Crystal & Symmetry & System & Method & Remark & WF [eV] & measured \\
\hline
cubic Co1 Si1 & P2$_1$3 & (201) slab, outer planes as cut: Si/Si/Co/Co at depths of 0.0/0.3/0.4/0.6 Å & optB88-vdW//rev-vdW-DF2 & not checked against measurements & 4.85 & Co1 Si1 (P213): work function = 4.87 eV (polycrystal) \\
cubic Ir & Fm$\bar{3}$m & (5 -1 1) surface, non-reconstructed, misoriented from the (100) plane & r²SCAN+rVV10 on rescaled PBEsol geometries & not checked against measurements & 5.48 & - \\
orthorhombic Hf1 Si1 & Pnma & (010) slab, axes: 6.9 × 3.8 × 5.2 Å & optB88-vdW//rev-vdW-DF2 & not checked against measurements & 3.89 & - \\
orthorhombic Ir1 Si1 & Pnma & (102) slab, outer planes as cut: Si/Ir/Ir/Si at depths of 0.0/0.6/1.1/1.7 Å, axes: 5.6 × 3.3 × 6.3 Å & optB88-vdW//rev-vdW-DF2 & not checked against measurements & 5.13 & Ir1 Si1 (Pnma): work function = 5.08 eV (photoemission in UHV) \\
cubic Al3 Sc1 & Pm$\bar{3}$m & (110) slab, outer planes as cut: Al2/AlSc/Al2/AlSc at depths of 0.0/1.4/2.9/4.3 Å & RPBE//rev-vdW-DF2 & not checked against measurements & 3.98 & - \\
Ru & P63/mmc & (30-34) surface, unreconstructed, terrace ending in a close pair of planes, vicinal to (10-11), second lowest-energy edge termination in PBEsol, whose least coordinated atom is Ru with 7 neighbours & r²SCAN+rVV10 on rescaled PBEsol geometries & not checked against measurements; run without spin, though a magnetic state lies lower & 4.86 & Ru (hcp, P63/mmc): work function = 4.71 eV (298 K) \\
orthorhombic Rh1 Si1 & Pnma & (111) slab, outer planes as cut: Rh/Rh/Si/Rh at depths of 0.0/0.2/1.1/1.2 Å, axes: 5.6 × 3.1 × 6.4 Å & r²SCAN+rVV10//rev-vdW-DF2 & not checked against measurements & 4.50 & - \\
MoSi2 & I4/mmm & (102) surface, outer planes as cut: Si/Si/Mo/Si at depths of 0.0/0.4/0.8/1.2 Å, axes: 3.2 × 3.2 × 7.9 Å & rev-vdW-DF2 & not checked against measurements & 5.19 & MoSi2 (I4/mmm): work function = 4.73 eV \\